crystal & symmetry & functional & cell volume per atom [Å3/atom] & experiment \\
\hline
tetragonal Tl4CdI6 & P4/mnc, no. 128 & vdW-DF2 & 43 & volume 37.16 Å³/atom (293 K, diffraction) \\
LiSrAl3N4 & P-1 & BEEF-vdW & 12 & - \\
CoF2 & P42/mnm & LAK & 12 & volume 11.68 Å³/atom (diffraction) \\
LiCaAlF6 (LiCAF) & - & optB88-vdW & 12 & volume 11.63 Å³/atom (diffraction) \\